formula  symmetry  system  lab value  functional  remark  ionization potential [eV]
Al2Si2O7  -  (001) film, about 9 Å thick (on the ordered crystal's own axes)  -  PW91  -  7.0
Bi2 S1 Se1 Te1  R3m, #160  freestanding sheet, thickness 1 layer  -  r2SCAN+D3(BJ)+SOC  doubtful  5.9
InGaAlAs3  -  (100) film, about 8 Å thick ({100} on the underlying tetragonal axes)  -  DFT-PBEsol  -  5.0
ordered Zn<sub>0.25</sub>Cd<sub>0.75</sub>Se  #121  two-dimensional crystal, 3 layers  -  HSE06@PBE  -  6.3
silicon diselenide (110)  #122  12.1 Å film  -  PBE+D3  -  6.0
LaSO (110)  #64  10.7 Å film  -  DFT-r2SCAN  -  3.8
zinc-blende GaAs  F-43m  (110) surface, 12.2 Å film  ionisation energy 5.4 eV (single crystal, (110) face, cleaved surface, photoelectric yield spectra)  DFT (LDA)  -  5.1
r-boron nitride  #160  two-dimensional crystal, 1 layer  -  DFT (LDA)  -  6.1
antimony telluride  #166  two-dimensional crystal, 1 layer  -  PBEsol+D3(BJ)  -  4.8
ordered GeS<sub>0.25</sub>Te<sub>0.5</sub>Se<sub>0.25</sub>  -  two-dimensional crystal  -  revTPSS  -  4.1
ordered Sn<sub>0.25</sub>Si<sub>0.75</sub> (010)  #42  14.5 Å film, hydrogen-capped  -  optB88-vdW  -  4.6
zinc-blende ZnSe  F-43m  (110) surface, 6.1 Å film  ionisation energy 6.82 eV ((110) face)  AM05  -  5.8